First-principles data

According to DFT (PBEsol), LaCl (lanthanum monochloride) (P6_3/mmc, No. 194) has a room-temperature resistivity of 17.1 μΩ·cm. According to DFT (r2SCAN), hexagonal elpasolite Cs2NaAlF6 (R-3m) has a formation enthalpy of -3.44 eV/atom. According to DFT (r2SCAN), Li2WO4 (lithium tungstate) (I-4, No. 82) has a mean atomic volume of 13.4 Å³ per atom. In the lab, Li2WO4 (C2/c) shows a volume of 10.36 Å³/atom (diffraction). According to rev-vdW-DF2, NaOH·H2O (Pc) has a formation enthalpy of -1.19 eV/atom. Experimentally, NaOH(H2O) (Pbca) has a formation enthalpy of -1.2688 eV/atom (298.15 K). At the DFT (r2SCAN) level, Cs4NaI3 (Pm-3m) shows a mean atomic volume of 63.2 Å³ per atom. According to DFT (r2SCAN), SnTi2 (P2_1/m, No. 11) has a mass density of 6.15 g cm⁻³, a cohesive energy (E_coh) of 4.55 eV/atom and a DOS(E_F) of 0.282 per eV per atom. According to DFT (r2SCAN), monoclinic aluminum niobate has a static relative permittivity of 12.4. Experiment gives it a static permittivity of 12 (ceramic, at microwave frequency). At the r²SCAN with spin-orbit coupling level, InBiSe2I (R3m, No. 160) shows a linear spin-splitting coefficient at the valence band maximum (r2SCAN) of 0.64 eV Å and a valley splitting energy at the top of the valence band with the r2SCAN meta-GGA of 0.000 meV.